Computed values

Crystal	Symmetry	Case	Theory	Remark	Result	experimental value
Bi4GeTe7	P-3m1	on the r2SCAN+rVV10 structure	B3LYP	it relaxed far from the starting structure	calculated least direct gap 1.31 eV	band gap 0.21 eV (powder, temperature dependence of resistivity in the intrinsic region)
chalcopyrite CuAlS2	I-42d	-	OFR2	-	bulk modulus 90 GPa	bulk modulus 94 GPa (chalcopyrite)
orthorhombic Zn2BaAs2	-	-	SCAN	-	calculated band gap 0.46 eV	Zn2BaAs2 (tetragonal ThCr2Si2-type (beta), I4/mmm): band gap 0.23 eV (ceramic, four-probe dc conductivity)
B33 NiZr	Cmcm	-	r2SCAN+D4	-	volume 16.4 Å³/atom	volume 16.65 Å³/atom (diffraction)
Re2Al	I4/mmm	-	r²SCAN	-	energy of formation -0.31 eV/atom	-
K2Si4O9	P63/m	-	GGA-PBEsol	-	energy of formation -2.71 eV/atom	K2Si4O9 (triclinic, P-1): formation enthalpy -4315.8 kJ/mol, or -2.982 eV/atom (298 K)
Ta4CaO11	P6322	-	r2SCAN+D4	-	energy of formation -3.25 eV/atom	-
foordite Nb2SnO6	-	-	r2SCANh	-	calculated least direct gap 2.64 eV	-
β-Pt3Nb	-	-	BEEF-vdW, with its ensemble's spread	-	energy of formation -0.64 eV/atom	-
layered LiCoO2	R-3m	-	BLYP	-	volume 8.5 Å³/atom	volume 8.04 Å³/atom (298 K, diffraction)
elpasolite InAgCs2Cl6	-	-	vdW-DF3-opt2	-	volume 28.4 Å³/atom	volume 28.68 Å³/atom (213 K, diffraction)
UO	Fm-3m	-	B3LYP	-	volume 15.9 Å³/atom	volume 14.89 Å³/atom (diffraction)
1T-ZrSe2	-	-	RPBE	it relaxed far from the starting structure; the highest polar mode's	TO phonon at Γ 239 cm⁻¹	-
Cs2W3O9(TeO3)	P63	-	PBE+D3	-	volume 16.4 Å³/atom	volume 16.03 Å³/atom (296 K, diffraction)
pyrite-type OsS2	Pa-3	-	PBE+D3	-	volume 14.8 Å³/atom	volume 14.79 Å³/atom (diffraction)
alpha′-V2NaO5	-	-	B3LYP	-	calculated band gap 1.91 eV	optical gap 0.9 eV (single crystal, 300 K, ellipsometry)